formula & symmetry & method & remark & ΔH$_f$ [eV atom⁻¹] & measured \\
\hline
Pt$_3$Pd$_2$Fe$_4$ & Fmm2 & MS1 & doubtful: it includes the strain energy of another functional's geometry & -0.2 & - \\
Co$_2$MoTi$_3$SiGe$_2$ & Pm & DFT (PBEsol) & - & -0.7 & - \\
BaTlSb & P63mc & hybrid DFT (HSE06) & - & -0.8 & - \\
RuSrSi$_2$ & P2$_1$/m & r²SCAN+rVV10 & - & -0.6 & - \\
ZnCo$_2$RhSc$_4$ & R$\bar{3}$m & DFT (LDA) & doubtful: it includes the strain energy of another functional's geometry & -0.5 & - \\
VNb$_3$S$_{12}$ & P1 & MACE-MPA-0 (machine-learned potential) & doubtful: it includes the strain energy of another functional's geometry & -0.7 & - \\
Ti2IrGe2 & C2/m & DFT (r2SCAN) & - & -0.6 & - \\
Mn4Ir2Rh4Pt2AlGa3 & Fmm2 & DFT (r2SCAN) & doubtful: it includes the strain energy of another functional's geometry & -0.7 & - \\
Zn$_2$La$_4$O & I4/mmm & DFT (r2SCAN) & - & -1.0 & - \\
BaCaZn & P4/mmm & DFT (LDA) & - & 0.0 & - \\
ZrPtSe4 & C2/m & rev-vdW-DF2 & doubtful: it includes the strain energy of another functional's geometry & -0.8 & - \\
OsK$_2$CsO$_4$ & I$\bar{4}$m2 & DFT (r2SCAN) & - & -1.5 & - \\
CaFeO2Br & C2/m & DFT (r2SCAN) & - & -2.2 & - \\
CsO$_3$Cl & R3m & SevenNet-0 (machine-learned potential) & - & -0.8 & formation enthalpy = -411.7 kJ/mol (298.15 K, National Bureau of Standards evaluation of thermochemical measurements) \\
LaPdAuGe2 & P4/nmm & vdW-DF-cx & doubtful: it includes the strain energy of another functional's geometry & -0.7 & - \\
Ba2SrV2O8 & R-3m & WC & doubtful: it includes the strain energy of another functional's geometry & -3.1 & - \\
Ru5Ni6Co & Immm & vdW-DF2 & doubtful: it includes the strain energy of another functional's geometry & 0.2 & - \\
CaMgYZn & P4mm & r²SCAN+SOC & doubtful: it includes the strain energy of another functional's geometry & -0.2 & - \\
ordered BaCaCdAs$_{0.5}$P$_{0.5}$Bi & Cm & DFT (r2SCAN) & - & -1.0 & - \\
SnAu$_9$ & C2/m & DFT (PBEsol) & - & 0.0 & - \\
CaCdV2O7 & C2 & hybrid DFT (HSE06) & - & -2.5 & - \\
HfSb & P2$_1$3 & DFT (PBEsol) & - & -0.6 & - \\
In$_2$CuLa & Cmcm & rMS-RPBEl & doubtful: it includes the strain energy of another functional's geometry & -0.4 & - \\
TaRb$_2$CsS$_2$Se$_2$ & Fmm2 & LAK & - & -1.5 & - \\
SrCF & C2/m & hybrid DFT (HSE06) & - & -2.1 & - \\
ordered In$_{0.5}$Ga$_{0.5}$Te & I4/mcm & vdW-DF-cx & doubtful: it includes the strain energy of another functional's geometry & -0.3 & - \\
ordered Sr$_{0.5}$Ca$_{0.5}$Si$_{0.5}$Ge$_{0.5}$N & Pm & hybrid DFT (HSE06) & doubtful: it includes the strain energy of another functional's geometry & -0.6 & - \\
Ru5Sn7 & I4mm & DFT (PBEsol) & - & -0.1 & - \\
ordered Sr$_{0.5}$Ca$_{0.5}$CrO$_4$ & I$\bar{4}$m2 & r²SCAN+rVV10 & - & -2.6 & - \\
Cd$_2$ZnAu$_6$Mg$_3$Ba$_3$ & C2 & DFT (LDA) & doubtful: it includes the strain energy of another functional's geometry & -0.5 & - \\
Ga$_2$Pt$_4$Sr & P4$_2$/mnm & DFT (r2SCAN) & - & -0.8 & - \\
Sc$_6$Te$_2$Se & C2/m & r²SCAN+SOC & doubtful: it includes the strain energy of another functional's geometry & -1.0 & - \\